Simulation summary

GW (G0W0 from HSE06) run on CsSbN2 (space group Fd-3m), at 4 GPa finished: calculated minimum vertical band gap = 2.608 eV
B3LYP run on Cd2Mg6S5Te3 (space group P3m1), +1% biaxial strain in the (0001) plane, other dimensions held finished: calculated minimum vertical band gap = 1.759 eV
DFT-LDA run on ordered Ge0.5Sn0.5Se0.5Te0.5 (space group P63mc) finished: calculated minimum vertical band gap = 0.739 eV
HSE06 hybrid DFT run on Zn2SiO4 (space group I-42d) finished: calculated minimum vertical band gap = 4.735 eV [measured: Zn2SiO4 (willemite, R-3): band gap 5.4 eV]
HSE06 hybrid DFT run on NaLiScSbS4 (space group P2/m) finished: calculated minimum vertical band gap = 2.341 eV
AK13 run on In3Al4As4P3 (space group R3m) finished: calculated minimum vertical band gap = 1.752 eV
r2SCAN meta-GGA run on Ga2In4P5As (space group P3m1) finished: calculated minimum vertical band gap = 0.515 eV
B1WC run on Cd2Hg3S2Se3 (space group Cm) finished: calculated minimum vertical band gap = 0.483 eV
optB86b-vdW run on Ga2SeS (space group P2/m), -1% uniaxial strain along [010] finished: calculated minimum vertical band gap = 1.753 eV
HSE06 hybrid DFT run on AuRhSe2 (space group P63/mmc), [0001]–[11-20] shear strain: +4.5% finished: calculated minimum vertical band gap = 1.651 eV, E(ε) − E(0) = 2.109 meV/atom, τ_shear = 0.683 GPa
HSE06 hybrid DFT run on BaLaS2F (space group P4/nmm), at the lattice parameters of BaLaSe2F finished: calculated minimum vertical band gap = 1.652 eV
mBEEF run on beta-Li3PO4 (space group Pmn21), -3% uniaxial strain along [100], other dimensions held finished: calculated minimum vertical band gap = 7.549 eV [measured: unstrained Li3PO4 (Pnma): optical gap 8.37 eV (single crystal, 78 K, optical absorption edge at K = 100 cm-1)]